| Formula | Space group | Case | Functional | Remark | Result | experiment |
|---|---|---|---|---|---|---|
| 2H-stannic sulfide | P3̄m1 | (0001) in-plane biaxial strain of -1.5%, no out-of-plane cell relaxation | LDA | - | directionally averaged hole effective mass (harmonic mean) 0.622 m0; strain energy Es 5.620 meV/atom; ⟨σ∥⟩ (tension positive) -2.895 GPa | - |
| Li2ZrN2 | P-3m1 | +1.6% biaxial strain in the (0001) plane, other dimensions held | PBE | - | directionally averaged hole effective mass (harmonic mean) 0.502 m0 | - |
| YScIn₂N₄ | P4mm | - | r2SCAN | - | directionally averaged hole effective mass (harmonic mean) 0.741 m0 | - |
| cadmium(II) telluride | - | -1.5% (110) biaxial strain | PBEsol+D3 | - | directionally averaged hole effective mass (harmonic mean) 0.152 m0 | unstrained CdTe (F-43m): hole mass = 0.72 mₑ (of the heavy hole) |
| 2H-zinc monoselenide | - | under 1 GPa | PBE | - | directionally averaged hole effective mass (harmonic mean) 0.266 m0 | ZnSe (phase not stated) at ambient pressure: hole mass = 0.6 m_e (300 K, zincblende and wurtzite not distinguished) |
| potassium bromoplatinite | P4/mmm | +1% (001) biaxial strain | LAK | doubtful | directionally averaged hole effective mass (harmonic mean) 2.298 m0 | - |
| PbCdSe₂ | R3̄m | - | revPBE | - | directionally averaged hole effective mass (harmonic mean) 0.491 m0 | - |
| AlB₃N₄ | P4̄3m | - | vdW-DF | - | directionally averaged hole effective mass (harmonic mean) 0.666 m0 | - |
| GaAl₂P₂As | P3m1 | +2% (0001) biaxial strain | PBEsol | - | directionally averaged hole effective mass (harmonic mean) 0.258 m0; strain energy Es 8.916 meV/atom; ⟨σ∥⟩ (tension positive) 3.340 GPa | - |
| akimotoite (MgSiO3) | R-3 | - | PBE | doubtful | directionally averaged hole effective mass (harmonic mean) 2.284 m0 | - |
| wurtzite aluminum monophosphide | - | - | PBEsol | - | directionally averaged hole effective mass (harmonic mean) 0.439 m0; shear modulus (VRH average) 44.05 GPa; E_VRH 113.1 GPa; single-crystal elastic constant C11 152.0 GPa; single-crystal elastic constant C12 61.28 GPa | - |
| rock-salt MgSe | Fm-3m | - | PBE | - | directionally averaged hole effective mass (harmonic mean) 0.347 m0; shear modulus (VRH average) 41.60 GPa; E_VRH 101.7 GPa; single-crystal elastic constant C11 115.0 GPa; single-crystal elastic constant C12 33.89 GPa | - |
| ordered Ga₀.₂₅Al₀.₇₅Sb | I4̄2m | - | PBE+D3 | - | directionally averaged hole effective mass (harmonic mean) 0.134 m0 | - |
| YScGa₂N₄ | P4mm | same cell size and shape as YScIn₂N₄ | PBE | doubtful: the gap is so narrow that the bands may be inverted | directionally averaged hole effective mass (harmonic mean) 0.223 m0 | - |
| cubic strontium difluoride | - | -1.5% (110) biaxial strain | vdW-DF-cx | - | directionally averaged hole effective mass (harmonic mean) 2.056 m0; strain energy Es 2.972 meV/atom; ⟨σ∥⟩ (tension positive) -2.048 GPa | - |
| MgZnTe2 | P-4m2 | +1% biaxial strain in the (001) plane | WC | - | directionally averaged hole effective mass (harmonic mean) 0.277 m0 | - |
| GaAl₂N₃ | I4/mmm | +3% strain applied along the [100] axis | LDA | doubtful | directionally averaged hole effective mass (harmonic mean) 0.562 m0 | - |
| rock-salt BaS | Fm-3m | -1% biaxial strain in the (001) plane | PBEsol | - | directionally averaged hole effective mass (harmonic mean) 0.522 m0; shear modulus (VRH average) 27.19 GPa; E_VRH 69.08 GPa; strain energy Es 2.782 meV/atom; ⟨σ∥⟩ (tension positive) -1.259 GPa | - |
| Al3P2As | I-4m2 | on the lattice of Ga3P2As | PBEsol | - | directionally averaged hole effective mass (harmonic mean) 0.310 m0 | - |
| B1 strontium monosulfide | - | +2.4% (001) biaxial strain | PW91 | - | directionally averaged hole effective mass (harmonic mean) 0.532 m0 | - |
| K₂CdCl₄ | I4/mmm | - | r2SCAN | doubtful | directionally averaged hole effective mass (harmonic mean) 2.043 m0 | - |
| InAlP2 | P3m1 | -4.5% biaxial strain in the (0001) plane, other dimensions held | PBE | - | directionally averaged hole effective mass (harmonic mean) 0.319 m0; strain energy Es 56.34 meV/atom; ⟨σ∥⟩ (tension positive) -9.331 GPa | - |
| indium monophosphide | - | -2.25% strain applied along the [001] axis | revPBE | - | directionally averaged hole effective mass (harmonic mean) 0.079 m0; strain energy Es 2.268 meV/atom; σ (uniaxial, tension positive) -1.154 GPa | unstrained InP (F-43m): hole mass = 0.56 m_e (300 K) |
| zinc-blende ZnS | F-43m | +1.6% biaxial strain in the (001) plane, other dimensions held | PBEsol | - | directionally averaged hole effective mass (harmonic mean) 0.348 m0; strain energy Es 3.714 meV/atom | unstrained ZnS (zincblende, F-43m): hole mass = 0.59 m_e (300 K) |
| SrMg2Sb2 | P-3m1 | on the lattice of CaMg2Sb2 | r2SCAN | - | directionally averaged hole effective mass (harmonic mean) 0.256 m0 | - |
| ScAlN2 | P4/mmm | -1.5% uniaxial strain along [110], other dimensions held | GLLB-SC | - | directionally averaged hole effective mass (harmonic mean) 0.406 m0 | - |
| zinc-blende Si₀.₅Ge₀.₅ | - | -1% (001) biaxial strain | GLLB-SC | - | directionally averaged hole effective mass (harmonic mean) 0.171 m0 | - |
| rutile-type silicon(IV) oxide | - | - | LDA | - | directionally averaged hole effective mass (harmonic mean) 1.215 m0 | - |
| lead dichloride | Fm3̄m | - | rSCAN | - | directionally averaged hole effective mass (harmonic mean) 1.350 m0 | - |
| rock-salt caesium hydride | Fm3̄m | - | PBEsol | - | directionally averaged hole effective mass (harmonic mean) 0.615 m0; shear modulus (VRH average) 7.52 GPa; E_VRH 18.11 GPa; single-crystal elastic constant C11 26.45 GPa; single-crystal elastic constant C12 2.09 GPa; single-crystal elastic constant C44 5.39 GPa | - |
| cesium dichloroiodate | R3̄m | - | PBEsol | - | directionally averaged hole effective mass (harmonic mean) 1.314 m0 | - |
| fluorite-type strontium dichloride | Fm3̄m | - | PBEsol | - | directionally averaged hole effective mass (harmonic mean) 1.010 m0; shear modulus (VRH average) 14.96 GPa; E_VRH 39.70 GPa; single-crystal elastic constant C11 72.79 GPa; single-crystal elastic constant C12 20.84 GPa | shear modulus = 14.34 GPa (fluorite, single crystal, 300 K, isotropic Hill average from single-crystal elastic constants, ultrasonic pulse), C11 = 70.2 GPa, C12 = 16.4 GPa (195 K, ultrasonic pulse echo) |